| Compound | Space group | System | Method | Magnetization M [μB/atom] | measured |
|---|---|---|---|---|---|
| YTiO3 | R-3c | - | GGA-PBEsol | 0.19 | YTiO3 (phase not stated): saturation moment per atom 0.168 μB (single crystal, 4.2 K) |
| FeAlO3 | R32 | at 4 GPa | r²SCAN | 0.00 | FeAlO3 (orthorhombic, Pna21) at ambient pressure: saturation moment per atom 0.08 μB (powder, approximate, spontaneous magnetization per Fe) |
| Sr4Fe6SeO16 | Fmm2 | - | r²SCAN | 0.00 | - |
| FeNi | R3̄m, #166 | - | DFT-LDA | 1.52 | Fe0.5Ni0.5 (alloy, Fm-3m): saturation moment per atom 1.65 μB (magnetisation) |